Q: What does AM05 give for monoclinic Sb4S5Te [C2/m, no. 12]?
A: The calculated band gap is 0.00 eV.

Q: What does vdW-DF-cx give for tetragonal HfGeP [P4/nmm, no. 129]?
A: The calculated band gap is 0.00 eV.

Task: estimate the HSEsol result for hexagonal Ru5Ni intermetallic [P-6m2, no. 187] (under an applied pressure of 5 GPa).
Answer: calculated band gap 0.00 eV

Q: What does hybrid DFT (HSE06) give for Bi4O7 [P-1] (-1% biaxial strain in the (001) plane)?
A: The calculated band gap is 2.18 eV.
In experiments on unstrained Bi4O7 (P-1), the band gap is 1.82 eV (powder, UV-vis diffuse reflectance).

Q: What does HISS give for cubic WRu2Cu intermetallic [Fm-3m, no. 225]?
A: The calculated band gap is 0.00 eV.

Task: estimate the HSEsol result for tetragonal HfZrInAl intermetallic [P4mm, no. 99] (in the unit cell of HfTiInAl).
Answer: calculated band gap 0.00 eV

Task: estimate the DD-r2SCANH result for tetragonal AsGaO2S [P4mm, no. 99].
Answer: calculated band gap 1.91 eV

Task: estimate the HSE06+D3(BJ) result for trigonal Ti2SSe2Te [P3m1, no. 156].
Answer: calculated band gap 0.00 eV

Q: What does AM05 give for TiAg3 [P63/mmc]?
A: The calculated band gap is 0.00 eV.

Task: estimate the SCAN0 result for tetragonal potassium cadmium tin sulfide (K2CdSnS4) [I-42m, no. 121].
Answer: calculated band gap 4.24 eV
When K2CdSnS4 (monoclinic) is measured, the band gap is 2.2 eV.

Q: What does DFT-PBEsol give for rhombohedral thallium strontium lead bromide (Tl2SrPbBr6) [R3, no. 146]?
A: The calculated band gap is 3.33 eV.

Q: What does DFT-PBEsol give for cubic Cd7Sn intermetallic [Fm-3m, no. 225]?
A: The calculated band gap is 0.00 eV.

Q: What does hybrid DFT (HSE06) give for orthorhombic Ga5As2Sb3 [Imm2, no. 44] (in the unit cell of Al5As2Sb3)?
A: The calculated band gap is 0.51 eV.

Task: estimate the r2SCAN+D3(BJ) result for orthorhombic strontium copper oxide (SrCuO2) [Cmcm, no. 63] (under +2.4% shear between [010] and [001]).
Answer: calculated band gap 0.00 eV
When SrCuO2 (Cmcm) is measured, the optical gap is 1.42 eV (roughly, for light polarised along the Cu–O chains, at 300 K, by optical absorption and photoreflectance, on a single crystal).

Q: What does optB86b-vdW give for LuAl [Pm-3m]?
A: The calculated band gap is 0.00 eV.

Q: What does hybrid DFT (HSE06) give for orthorhombic CoO (cobaltous oxide) [Cmc21, no. 36] (remark: doubtful: it relaxed to a cell whose proportions differ from the given one's by over 8%)?
A: The calculated band gap is 2.16 eV.